Computed values

* hexagonal ZnTe in P6₃mc, ε_biax = +1.5% in the (112̄0) plane: HSE06 electron effective mass 0.11 mₑ; vs measured: unstrained ZnTe (F-43m): electron mass 0.13 m_e
* monoclinic C₂HgN₂Se₂ in C2/m, pressure: 2 GPa: HSE06+D3 electron effective mass 0.70 mₑ